Computed values

crystal; space group; system; lab value; method; remark; ω_max(Γ) [cm-1]
MoPt; Pmma; +1% uniaxial strain along [001], other dimensions held; -; DFT-HSE06; without LO-TO splitting; 223
tetragonal Mg3BN3; #123; -; -; HISS; without LO-TO splitting; 1842
orthorhombic Mn2Co3Al; #65; -; -; DFT-PBEsol; without LO-TO splitting; 383
hexagonal Zn3GaAl; #186; -; -; PET-OMat-S (machine-learned potential); without LO-TO splitting; 219
Ba2Al4Si3As; P-4m2; -; -; SG4; without LO-TO splitting; 343
trigonal Sr3Au2Mg2P4; #164; same cell size and shape as Sr3Ag2Mg2P4; -; DFT-PBEsol; without LO-TO splitting; 332
Hf2Ta3NbN6; P-6m2; -; -; DFT-PBEsol; without LO-TO splitting; 658
Ti3Mg2; R-3m; -0.8% biaxial strain in the (0001) plane; -; MACE-MPA-0 (machine-learned potential); without LO-TO splitting; 276
AgAlTe2; I-42d; -; -; DFT-r2SCAN; without LO-TO splitting; 313
tetragonal Ti4MoIr3; #139; -; -; DFT-PBEsol; without LO-TO splitting; 346
rhombohedral MgY2HfO6; #148; -; -; PET-OMAD-S+D3(BJ) (machine-learned potential); without LO-TO splitting; 703
Ba2GeI6; R-3m; -; -; optB88-vdW; without LO-TO splitting; 149
monoclinic ordered NbAs0.5P0.5; #7; +3.6% shear, axes [100] and [010]; -; PET-OMat-S+D3(BJ) (machine-learned potential); without LO-TO splitting; 377
monoclinic Sr2Ca4TeSe5; #5; +1.12% shear, axes [100] and [010]; -; DFT-r2SCAN; without LO-TO splitting; 228
ZrPd3; Pm-3m; -; -; DFT-PBEsol; without LO-TO splitting; 205
orthorhombic BaV2O6; #55; same cell size and shape as BaNb2O6; -; PET-OMat-S+D3(BJ) (machine-learned potential); without LO-TO splitting; 855
rhombohedral F; #166; -; -; rVV10; without LO-TO splitting; 905
rhombohedral ordered Cd0.25Zn0.75S; #160; -; -; DFT-PBEsol; without LO-TO splitting; 341
Si3C; P-3m1; +3% uniaxial strain along [11-20], other dimensions held; -; HSE12s; without LO-TO splitting; 778
trigonal Pd2CuSn2; #164; -; -; WC; without LO-TO splitting; 188
orthorhombic ordered Ga0.8Al0.2P0.8As0.2; #44; +0.8% biaxial strain parallel to (010); -; DFT-r2SCAN; without LO-TO splitting; 452
orthorhombic SiSe2; #72; -; SiSe2 (bulk chain structure of edge-sharing tetrahedra, Ibam): highest zone-centre phonon 515 cm⁻¹ (Raman); DFT-PBEsol; without LO-TO splitting; 488
monoclinic TiGeP2O; #9; -; -; CAM-B3LYP+SOC; without LO-TO splitting; 796
Mg2ZrIn; P4/mmm; -; -; HISS; without LO-TO splitting; 230